{"formula": "monoclinic AgAu2Cu2Zn2", "sg": "C2/m", "xc": "BEEF-vdW", "DOS within ~0.2 eV of E_F [states/eV per atom]": 0.280}
{"formula": "cubic CoGeMnRh", "sg": "F-43m", "xc": "PBEsol", "lattice parameter a [Å]": 5.848, "crystal density [g cm⁻³]": 9.611, "average nearest-neighbor distance [Å]": 2.532, "shortest Ge–neighbor distance in the first coordination shell [Å]": 2.532, "distance from germanium to the furthest atom in its first coordination sphere [Å]": 2.532, "expt.": "a = 5.89 Å (LiMgPdSn-type (Y-type) cubic Heusler, 300 K, powder XRD)"}
{"formula": "triclinic C11H12FIN4O3", "sg": "P1", "case": "at 2 GPa", "xc": "HSE12s+SOC", "computed min. direct gap [eV]": 3.866}
{"formula": "orthorhombic ordered Ba0.75Ca0.25O", "sg": "Cmmm", "xc": "MGGAC", "conduction-band effective mass [m_0]": 0.53}
{"formula": "trigonal Cr4Mo2V3", "sg": "P-3m1", "case": "at 10 GPa", "xc": "MACE-MPA-0 (machine-learned potential)", "atomic volume [Å3/atom]": 12.7}
{"formula": "Cs2CuAuCl2Br4", "sg": "I4/mmm", "case": "-2% uniaxial strain along [100]", "xc": "HSE06", "computed electronic band gap [eV]": 1.26}
{"formula": "cubic CoMnSnZr", "sg": "F-43m", "xc": "HSE06", "K_0 [GPa]": 181}
{"formula": "PbH3BCl5NSi", "sg": "P21/m", "xc": "rVV10", "atomic volume [Å3/atom]": 21.0}
{"formula": "orthorhombic AlNiW", "sg": "Cmmm", "xc": "SevenNet-l3i5 (machine-learned potential)", "remark": "doubtful: it relaxed to a cell whose proportions differ from the given one's by over 8%", "Voigt–Reuss–Hill shear modulus [GPa]": 60.37, "isotropic Young's modulus in the Voigt–Reuss–Hill (VRH) scheme [GPa]": 163.6, "Poisson's ratio ν_H in the Hill approximation": 0.355, "longitudinal sound velocity v_l (polycrystalline) [km s⁻¹]": 4.961, "polycrystalline transverse sound velocity [km s⁻¹]": 2.353, "elastic Debye temperature θ_D [K]": 329.5}
{"formula": "CuSnBi", "sg": "R-3m", "xc": "PBEsol", "atomic volume [Å3/atom]": 23.7}
{"formula": "tetragonal Ta3V4", "sg": "I4/mmm", "xc": "mBEEF", "DOS within ~0.2 eV of E_F [states/eV per atom]": 1.644}
{"formula": "orthorhombic PdZn4", "sg": "Immm", "xc": "r2SCAN", "E_form [eV atom⁻¹]": -0.25}
{"formula": "β-MnO2", "sg": "P42/mnm", "case": "-0.75% biaxial strain in the (001) plane", "xc": "MACE-MPA-0 (machine-learned potential)", "strain energy per atom [meV atom⁻¹]": 0.946, "average in-plane stress (σ_xx + σ_yy)/2 (tensile > 0) [GPa]": -2.119}
{"formula": "CsMnFeCl6", "sg": "P-31c", "xc": "SOGGA", "remark": "not the ground state; doubtful: the smearing may have much effect on the result", "magnetic moment per atom [μB per atom]": 1.07}
{"formula": "cubic Ag3HfNaTe4", "sg": "P-43m", "xc": "PBEsol", "K_0 [GPa]": 33}
{"formula": "rhombohedral FeMn3Ni3", "sg": "R3m", "case": "+1.6% uniaxial strain along [0001]", "xc": "r2SCAN", "⟨ε_⊥⟩ [%]": -0.302}
{"formula": "triclinic C28H24N2O4S4", "sg": "P-1", "case": "at 2 GPa", "xc": "PBEsol+D3(BJ)", "conduction-band effective mass [m_0]": 1.76}
{"formula": "Ti2WCo6Ni3", "sg": "R3m", "xc": "LDA", "DOS within ~0.4 eV of E_F [states/eV per atom]": 1.019}
{"formula": "Hf4Fe4Cu2Rh2AlIn3", "sg": "Fmm2", "xc": "PBEsol", "remark": "not the ground state", "magnetic moment per atom [μB per atom]": 0.09}
{"formula": "monoclinic Ni6SnSr2", "sg": "C2/m", "case": "+0.5% uniaxial strain along [100]", "xc": "SevenNet-l3i5 (machine-learned potential)", "atomic volume [Å3/atom]": 17.0}
{"formula": "monoclinic BaGe3Te4", "sg": "Pm", "xc": "rVV10", "E_form [eV atom⁻¹]": -0.49}
{"formula": "trigonal INiO6Rb", "sg": "P312", "case": "at 6 GPa", "xc": "DD-RSH-CAM", "onset of the high-absorption region (α ≥ 10/μm) [eV]": 5.062, "reflectance (589 nm) [%]": 10.56, "RI at 589 nm": 1.963, "extinction coefficient at 589 nm": 0.000, "RI at 193 nm": 1.462, "extinction coefficient at 193 nm": 1.256}
{"formula": "trigonal Pb2S5Se3W2", "sg": "P3m1", "case": "at 0.5 GPa", "xc": "HSE06", "computed electronic band gap [eV]": 0.00}
{"formula": "tetragonal Au5HfZn4", "sg": "P4/mmm", "case": "-2% biaxial strain in the (001) plane", "xc": "r2SCAN", "DOS within ~0.2 eV of E_F [states/eV per atom]": 0.361, "average in-plane stress (σ_xx + σ_yy)/2 (tensile > 0) [GPa]": -2.012}